r2SCAN+rVV10 predicts that GeSiTe3 (P-1, #2) has a shear modulus of 6 GPa and a Young's modulus of 16 GPa.

DFT-r2SCAN gives Mg2ZrIn4 (I4/mmm, #139) an a* minus b* in the CIE L*a*b* colour space of 1.4.

r2SCAN, for one domain at 0 K gives LuGaO3 (P63cm) an absolute value of the piezoelectric charge constant d33 along the c axis of 0.5 pC/N.

DFT-r2SCAN gives the (001) surface of CaO2 (I4/mmm) an ionization potential of 5.63 eV.

DFT-r2SCAN predicts that a (001)-oriented surface of Sc3NbP2 (Pmc21, #26) has a surface energy σ of 1.48 J/m².

r2SCAN+rVV10 predicts that a (130)-oriented surface of HoAlGe (Cmcm, #63) has a surface energy σ of 1.19 J/m².

DFT-r2SCAN gives a (101)-oriented surface of Nb8Ru (I4/mmm, #139) an electron work function of 3.62 eV.

AMSET without the carriers' screening of phonons (r2SCAN's bands fitted to HSE06's, with spin-orbit coupling) gives BiCdO3 (R3, #146) a ratio of POP to total scattering rate for electrons in the pristine crystal at T = 900 K of 97 %, an AMSET n-type PF_best/PF_worst at 900 K and the optimal doping for the best axis of 1.6, a maximum n-type power factor along the best axis at 900 K (AMSET) of 5.4 μW/(cm K²), an AMSET n-type conductivity at 900 K for n = 10¹⁹ cm⁻³ of 3 S/cm and a μn from AMSET at 900 K and 10¹⁹ electrons/cm³ of 2 cm2/V·s.

DFT-r2SCAN gives wurtz-stannite Ag2HgGeS4 (Pmn21) (carriers: holes, per-atom: 0.1) a r2SCAN Tc for p-type doping of 0.1 holes per atom of 0.4 K, a r2SCAN superconducting transition temperature from anisotropic theory with 0.1 holes per atom of 0.5 K, a r2SCAN electron-phonon coupling constant λ at a doping of 0.1 holes per atom of 0.44 and an Allen–Dynes log-average phonon frequency (0.1 holes/atom, r2SCAN) of 7.8 meV.

DFT-HSE06 gives Tb7RhI12 (R-3, #148) a calculated density of 5.82 g cm⁻³ and an energy relative to competing phases of -3 meV/atom.

r2SCAN+U predicts that CaCu2Sc2O6 (C2/m, #12) has a magnetic moment of 0.00 μB/atom.

r2SCAN's bands fitted to HSE06's (with spin-orbit coupling) gives Zr3Ni3Sb4 (I-43d, #220) an input bandgap (HSE06+SOC) of 0.55 eV.

r2SCAN+rVV10 gives a (20-1)-oriented surface of NbI3Cl (C2/m, #12) a surface energy σ of 0.13 J/m².

DFT-HSE06 gives Ca2HfO4 (Pbam, #55) (temperature: 300) a lattice thermal conductivity along the most conductive direction at 300 K from the Boltzmann transport equation with HSE06 of 13.97 W/m-K, an average isotopically pure lattice thermal conductivity at 300 K (BTE, HSE06) of 8.74 W/m-K, a relative weight of the four-phonon channel in the scattering of phonons that carry heat, from HSE06-based Boltzmann transport at 300 K of 5.7 %, a phonon mean-free-path at a normalised accumulated thermal conductivity of 0.5 at 300 K (Peierls–Boltzmann equation, HSE06) of 23.3 nm, a lattice thermal conductivity along the a axis at 300 K from the Boltzmann transport equation with HSE06 of 6.22 W/m-K and a lattice thermal conductivity along the b axis at 300 K from the Boltzmann transport equation with HSE06 of 5.82 W/m-K.

DFT-r2SCAN gives FeSb4 (C2/m, #12) a magnetic moment of 0.00 μB/atom.

r2SCAN0 predicts that two-layer pseudowollastonite (calcium metasilicate) (C2/c, #15) (remark: without LO-TO splitting) has a highest-frequency Γ mode without LO–TO splitting of 1207 cm-1.

AMSET without the carriers' screening of phonons (r2SCAN's bands fitted to HSE06's, with spin-orbit coupling) gives CuAlSnS4 (Imma, #74) a μp at 600 K from AMSET of 10 cm2/V·s, a (S²σ)_max for hole doping (AMSET, T = 600 K) of 28.9 μW/(cm K²), a Seebeck coefficient calculated with AMSET at 600 K and a hole concentration of 10¹⁹ cm⁻³ of 555 μV/K, a peak p-type ZT at 600 K with an assumed lattice thermal conductivity of 1.12, a second-best-axis μp at 600 K computed with AMSET of 9 cm2/V·s and a polar optical phonon scattering rate of holes in the pure crystal at 600 K of 173.5 per ps.

a Pourbaix diagram (r2SCAN, with tabulated energies of ions and oxides) predicts that Y2O2(O2) (C2/m, #12) (pH: 7) has a ΔG_pbx (pH 7, 1.23 V) of 0.18 eV per atom, a fraction of atoms, not counting oxygen and hydrogen, that pass into solution or the gas phase at pH 7 and a potential of 1.23 V of 100 % and a Pilling–Bedworth ratio for the O-containing solids formed at pH 7 and 1.23 V of 0.0.

r2SCAN+rVV10 predicts that ordered Mg0.75Hg0.25Te (R3m, #160) has a magnetic moment of 0.00 μB/atom.

DFT-r2SCAN predicts that strontium gallate (P63, #173) has a calculated density of 4.79 g cm⁻³, an energy relative to competing phases of 19 meV/atom and a cohesive energy per atom of 5.13 eV per atom.

r2SCAN+rVV10 predicts that BaMgBi2 (I4/mmm, #139) has a magnetic moment of 0.00 μB/atom.

r2SCAN+rVV10 gives a (20-1)-oriented surface of AgCd2InSe4 (Cm, #8) a surface energy σ of 0.47 J/m².

r2SCAN+rVV10 gives ordered Mg0.2Zn0.8S (I-4, #82) a magnetic moment of 0.00 μB/atom.

DFT-r2SCAN gives K2NiF4-type Ba2RuO4 a calculated density of 6.81 g cm⁻³, an energy relative to competing phases of -8 meV/atom, a cohesive energy per atom of 5.40 eV per atom and a Fermi-level density of states of 0.29 per eV per atom.

DFT-r2SCAN predicts that Tl3TaS4 (I-43m, #217) has an incompressibility of 24 GPa.

r2SCAN+rVV10 predicts that a (001)-oriented surface of tin disulfide (P21/c, #14) has an ionization potential of 6.92 eV. As measured, SnS2 (2H polytype, hexagonal layered, P-3m1) has an ionisation energy of 6.44 eV (single crystal, (001) face, 300 K, XPS valence band and secondary electron cut-off).

DFT-r2SCAN predicts that a (111)-oriented surface of HfTaN (P4/nmm, #129) has an electron work function of 3.07 eV.

DFT-HSE06 predicts that CuIn2AsS2 (I-4m2) has a calculated min. direct gap of 0.64 eV.

r2SCAN+D4 predicts that Ge2Sb2Se5 (P-3m1, #164) has a magnetic moment of 0.00 μB/atom.

DFT-r2SCAN predicts that IrAl3 (P63/mmc) has a magnetic moment of 0.00 μB/atom.

r2SCAN+rVV10 gives AgMg2GaSe4 (I-42m, #121) a mean atomic volume of 25.2 Å^3/atom.

DFT-HSE06 gives CaNb3O6 (Immm, #71) a calculated min. direct gap of 0.49 eV.